We ran PBEsol at r2SCAN's lattice on a vacancy of O next to interstitial H in alpha-Al2O3 (R-3c) (charge +1, C2 symmetry, local vibrational mode: the 3rd highest of 3) (remark: the H fills the vacancy) and found that its harmonic wavenumber is 912 1/cm. We ran RPBE on r2SCAN geometries on the four-layer ABAB-stacked (hexagonal) inclusion on (111) in Ru (ruthenium) (Fm-3m) (both faces together) (remark: not checked against measurements) and found that its fault energy per unit area is -1025 mJ/m². We ran HSE06 on a Si dangling bond (back-bonded to two Ge and one O) near the HfO2/SiO2/Si0.75Ge0.25(001) interface with Si0.75Ge0.25 strained to Si (0.4 Å into the Si0.75Ge0.25 from interface 4, the lower (001) face of Si0.75Ge0.25 against SiO2, total charge 0, reaction: Si-H + NH3 → Si-NH2 + H2) (remark: one path at one site in one model; the products have a lower arrangement; not checked against measurements) and found that its final-state energy minus the summed energies of the separate neutral passivated site and gas-phase NH3 molecule is 0.10 eV. We ran PBEsol on layered perovskite Ca3Ti2O7 (remark: this method missed its lab check) and found that its calculated E_g is 2.56 eV. In experiments on Ca3Ti2O7 (Cmc21), the band gap is 3.94 eV (single crystal, 300 K, optical absorption). We ran rev-vdW-DF2 on the reaction Hf(N(CH3)2)(NH3)* → Hf(HN(CH3)2)(NH2)* on Hf/N-terminated HfN(100) (remark: the program warned about an electronic state; further bonds break past the saddle) and found that its transition-state N–H bond length for the bond being broken is 1.27 Å, its N–H distance in the transition state, forming bond is 1.37 Å, its absolute value of the transition-state imaginary frequency, frozen slab is 1110 1/cm, its net Bader charge of the adsorbate at the transition state is -0.10 e and its zero-point energy correction to the forward activation energy is -0.10 eV. When the silylation channel of the gas-phase AlH(CH3)2 + SiH2Cl2 reaction leading to Al(SiHCl2)(CH3)2 + H2 is calculated with ωB97X-D3(BJ), the bond length r(Al–H) (reactant 1, reacting bond) is 1.59 Å, the Al–H Mayer bond order in the first reactant (reacting bond) is 0.94, the Al Hirshfeld charge (first reactant) is 0.55 e, the length of the hydrogen–silicon bond that reacts in the second reactant is 1.47 Å and the BO_Mayer(H–Si) of the reacting bond in reactant 2 is 0.94. We ran LDA on polar orthorhombic ZrO2 whose cation sites are 6.25% Y and 3.12% Si, with 1.56% of the O sites vacant to compensate (stress-free, one quasi-random Zr29Y2SiO63 cell) (remark: not checked against measurements) and found that its bulk modulus K (VRH) is 213 GPa and its shear modulus (Voigt–Reuss–Hill average) is 91 GPa. We ran r2SCAN+rVV10 on RP-phase Sr2TiO4 with 4 Ba_Sr per 4 f.u. (lowest arrangement found, stress-free, space group P4/nmm, the ideal Ruddlesden-Popper cell's axes a ≤ b) (remark: not checked against measurements) and found that its length of lattice vector a is 3.937 Å, its b is 3.937 Å, its lattice parameter c is 12.928 Å, its formula-unit volume is 100.19 Å^3 and its mean bridging-anion bond angle between neighbouring octahedra is 179.9 deg.